Calculations on Ca8Pd3Au [P422] with DFT (PBEsol) yield an elastic constant C33 of 46.82 GPa, an elastic constant C44 of 12.75 GPa, a Poisson's ratio (Hill average) of 0.328, a longitudinal speed of sound in a polycrystal of 3.756 km/s, a transverse speed of sound in a polycrystal of 1.900 km/s and an elastic Debye temperature of 211.6 K.

With rVV10, we obtain for InGaS2Se [Cmc2_1] (-1.5% axial strain in the [010] direction) a volume of 24 Å³/atom.

Calculations on Sc2Te [P6_3mc] with MACE-MPA-0 (machine-learned potential) yield a shear modulus (Hill average) of 24.64 GPa, a Young's modulus (Hill average) of 62.56 GPa, an elastic constant C11 of 71.11 GPa, an elastic constant C12 of 23.79 GPa, an elastic constant C13 of 34.58 GPa and an elastic constant C33 of 83.82 GPa.

Calculations on B20 RuGe [P213] (-1% uniaxial strain along [111]) with DFT (PBEsol) yield an energy relative to the unstrained cell of 1.371 meV/atom and a uniaxial stress, positive in tension of -3.105 GPa.

Calculations on β-Cu2HgI4 [I-42m] (-1.5% axial strain in the [001] direction) with TM yield a theoretical band gap of 0.8 eV. In experiments on Cu2HgI4 (I-42m), the band gap is 1.96 eV (film, optical measurement).

Calculations on CaCuAl4Ge2 [R-3m] (in the CaAuAl4Ge2 lattice) with r2SCAN meta-GGA yield a lowest optical phonon at the zone centre (negative if imaginary) of 79.93 cm⁻¹.

With r2SCAN meta-GGA, we obtain for zincblende HgSe (+1% biaxial strain parallel to (110)) a theoretical band gap of 0.0 eV. As measured, unstrained HgSe (F-43m) has a band gap of 0.0 eV (zero-gap material).

With DFT (PBEsol), we obtain for ScLaYAg [P4mm] an elastic constant C33 of 53.54 GPa, an elastic constant C44 of 37.61 GPa, a Drude plasma energy (mean over directions) of 3.835 eV, a Drude plasma energy (in the basal plane) of 4.199 eV, a Drude plasma energy (along c) of 2.976 eV and a resistivity times mean free path, ρλ (mean over directions) of 11.77 10⁻¹⁶ Ω m².

With DFT (PBEsol), we obtain for BaAg2S2 [I4/mmm] a volume of 22 Å³/atom. In experiments on BaAg2S2 (P-3m1), the volume is 23.97 Å³/atom (diffraction).

With mTASK, we obtain for NaPtO6I [P312] a hole mass (harmonic mean over directions) of 3.676 m_e.

With PET-OMAD-S (machine-learned potential), we obtain for ordered Mg0.5Zn0.5O [P-4m2] (external pressure of 3 GPa) a mean lattice thermal conductivity at 300 K of 40.38 W/(m K), a lattice thermal conductivity across the c axis at 300 K of 44.39 W/(m K), a lattice thermal conductivity along the c axis at 300 K of 32.35 W/(m K) and a mean lattice thermal conductivity at 300 K with a single isotope of each element of 44.12 W/(m K).

With SevenNet-0 (machine-learned potential), we obtain for Pb2Zn3Se4Te [R3m] a formation energy of -0.6 eV/atom.

With AFQMC, we obtain for SrSiP2 [I-42d] a cohesive energy of 4.168 eV/atom.

Calculations on RbMgSbI6 [P312] (external pressure of 6 GPa) with HSE06 hybrid DFT yield a volume of 36 Å³/atom.

With r2SCAN meta-GGA, we obtain for AlB2-type ScZn2 a formation energy of -0.4 eV/atom.

With MVS, we obtain for LuNa2GaS4 [I-4] (on the lattice of LuAg2GaS4) a theoretical smallest direct gap of 3.861 eV.